First-principles data

Calculations on Cu4SnSb (P4/mmm) with r2SCAN yield a formation enthalpy of 0.2 eV per atom.

With r²SCAN+SOC, we obtain for HgSnBiAs (I212121) a cell volume per atom of 33 Å^3/atom.

With r2SCAN, we obtain for In2AlGa3P6 (P1) a formation enthalpy of -0.5 eV per atom.

Calculations on YGe2NbO8 (I-4m2) with PBEsol yield an elastic constant C13 of 128.5 GPa, an elastic constant C33 of 437.0 GPa, an elastic constant C44 of 75.47 GPa, a ν_H of 0.317, a longitudinal sound velocity v_l (polycrystalline) of 7.508 km s⁻¹ and a polycrystalline shear wave velocity of 3.888 km s⁻¹.

With PBEsol, we obtain for Ba2SeS2 (Cmc21) a direction-averaged optical dielectric constant of 7.213 and an isotropically averaged refractive index n(λ → ∞) of 2.686.

With LDA, we obtain for CdHg3Zn4S8 (P3m1) (remark: doubtful: it includes the strain energy of another functional's geometry) a formation enthalpy of -0.6 eV per atom.

With PET-MAD-S 1.6 (machine-learned potential), we obtain for BaSr2Pb3Se6 (C2/m) a shear modulus (VRH average) of 27.24 GPa, an isotropic Young's modulus in the Voigt–Reuss–Hill (VRH) scheme of 68.09 GPa, a highest Gamma-point phonon wavenumber of the calculated cell of 147.4 cm^-1, a ν_H of 0.249, a longitudinal sound velocity v_l (polycrystalline) of 3.614 km s⁻¹ and a polycrystalline shear wave velocity of 2.088 km s⁻¹.

Calculations on m-lanthanum niobate (uniaxial strain ∥ [001]: +0.8%) with WC yield a strain energy per atom of 0.439 meV/atom and a σ (uniaxial, tension positive) of 1.231 GPa.

Calculations on CdSe (R-3m) with HSE06 yield a computed direct band gap of 1.428 eV. Experimentally, CdSe (P63mc) has a band gap of 1.7 eV (bulk).

Calculations on KCa2InCl6 (R3) with PBEsol yield a cell volume per atom of 29 Å^3/atom.

With MACE-MPA-0 (machine-learned potential), we obtain for PtAg3 (Pm-3m) (+2% uniaxial strain along [001]) a cell volume per atom of 17 Å^3/atom.

Calculations on CsK2RbAu2P2 (Pm) with r2SCAN yield an orientationally averaged effective hole mass (harmonic average) of 2.312 m₀, a highest Gamma-point phonon wavenumber of the calculated cell of 307.0 cm^-1 and a formation energy referenced to the Pm phases of Cs3RbAu2P2 and K3RbAu2P2 of 13.53 meV/atom.

Calculations on glaserite-type K3LuV2O8 with r²SCAN+D3(BJ)-ATM yield a cell volume per atom of 16 Å^3/atom. As measured, K3LuV2O8 (P-3m1) has a volume of 16.07 Å³/atom (293 K, diffraction).

Calculations on ordered Sc0.5Ga0.5N (Cmmm) with PET-OMAD-S (machine-learned potential) yield a cell volume per atom of 10 Å^3/atom.

Calculations on SrTaIr2Al (I-4m2) with LAK yield a cell volume per atom of 21 Å^3/atom.

Calculations on Al2B5N6P (R3m) with HSE06 yield a cell volume per atom of 8 Å^3/atom.